DFT results

DFT-r2SCAN run on pyrochlore V₂Lu₂O₇ finished: largest atom-resolved magnetic moment = 0.83 μB, μ_0M_s = 0.19 T, magnitude of the spin polarisation of the Fermi-level density of states = 100 %, energy change from FM to the most stable non-FM ordering = 9 meV per magnetic atom; vs observed: ordered moment = 0.95 μB (powder, for V, 5 K, SQUID saturation moment per V), net moment = 0.176 μB/atom (at 5 K, by magnetisation measurements, on a polycrystal)
DFT-r2SCAN run on tetragonal cerium dicarbide (I4/mmm) finished: largest atom-resolved magnetic moment = 0.73 μB, μ_0M_s = 0.00 T, magnitude of the spin polarisation of the Fermi-level density of states = 0.00 %, energy change from FM to the most stable non-FM ordering = -9 meV per magnetic atom; vs observed: ordered moment = 1.74 μB (for Ce, 5 K, neutron powder diffraction)